Calculations on a (010) slab of CuAl3 in C2/m (6.9 Å thick layer) with DFT (r2SCAN) yield a work function φ of 4.27 eV.

With AM05, we obtain for the point defect V_As^{0} (site 2 of 7) in In6AlAs7 in P1 (28-atom host supercell, chemical potentials taken from the elemental phases) (remark: doubtful: it includes the strain energy of another functional's geometry) a defect formation energy of 2.36 eV.

Calculations on the point defect O_N (site 1 of 2) in phenacite-type Ge3N4 (substituted fraction x = 1/16) with DFT (PBE) yield an a-axis lattice constant of 8.165 Å, a lattice constant c of 3.136 Å, a ⟨dNN⟩ (dopant site, 3-fold coordination) of 1.936 Å and a change in average atomic volume of 1.940 %.

With DFT (r2SCAN), we obtain for a (11-20) slab of YAuGe in P6_3mc (8.9 Å thick layer) (remark: doubtful: so small a gap may close between the k-points) a theoretical bandgap energy of 0.06 eV. When bulk YAuGe (P63mc) is measured, the band gap is 0 eV (a metal, no gap).

With DFT (PBE), we obtain for the point defect V_As^{0} in CuAu-I ordered InGaAs2 (32-atom supercell at +1.5% equibiaxial strain parallel to (001), pure elements as reservoirs) a defect formation energy of 2.59 eV.

Calculations on a (11-20) slab of SnGe4STe4 in R3m (4.2 Å thick layer) with hybrid DFT (HSE06) yield a theoretical direct band gap of 1.117 eV.

Calculations on a (0001) slab of alpha-quartz SiO2 in P3_221 (9.1 Å thick layer) with PBE+D4 yield a valence band maximum below the vacuum level of 8.36 eV. As measured, SiO2 (amorphous) has an ionisation energy of 9.4 eV.

Calculations on the point defect V_C^{0} (next to 2 B and 2 C) in BC2N in Pmm2 (32-atom host supercell, chemical potentials taken from the elemental phases) with DFT (PBE) yield a defect formation energy of 5.36 eV.

Calculations on Al2B12CN13 in P1 (far configuration) with rVV10 (remark: doubtful: the reference from which the result counts may be unsound) yield a pair interaction energy E_int (negative values indicate attraction) of -0.541 eV.

With DFT (r2SCAN), we obtain for a sheet of Cr3AlO4Cl4 in Amm2 (1 layer) (remark: doubtful) an electron affinity (EA) of 4.73 eV.

With PET-OMat-S (machine-learned potential), we obtain for a neutral Sb-on-Al antisite in InAlSb2 in Pmn21 (32-atom cell, from the pure elements) a defect formation energy of 1.30 eV.

Calculations on TiVO4 in I-4m2 with rSCAN yield a DOS near EF (about ±0.4 eV) of 0.419 states/eV per atom, a spin polarization near the Fermi level of 98.71 % and a maximum atom-resolved spin moment of 1.029 μB.

Calculations on the point defect Ge_P in Al4PSb3 in Pmm2 (1-in-4 doping, with +2% equibiaxial strain parallel to (001)) with MACE-MPA-0 (machine-learned potential) yield a substitution energy of 1.18 eV.

Calculations on a sheet of W2SSe3 in Pmn21 (2 layers) with HSE06@PBE (remark: doubtful) yield an electron affinity (EA) of 3.73 eV.

Calculations on the (001) surface of rock-salt ScSe in Fm-3m (10.8 Å film) with DFT (r2SCAN) yield a work function φ of 3.16 eV.

With DFT (PBEsol), we obtain for a (110) slab of Sc3InAlN5 in I4mm (8.9 Å thick layer) a mean NN distance of 2.112 Å, a slab thickness between the outermost nuclei of 6.946 Å and a shortest nearest-neighbor distance of 1.975 Å.